Simulation summary

r²SCAN+rVV10 run on orthorhombic ordered MoS₁.₅Se₀.₅ (No. 31) finished: calculated energy gap = 0.85 eV [measured: MoS1.5Se0.5 (alloy, P63/mmc): optical gap 1.79 eV (1 layer, photoluminescence)]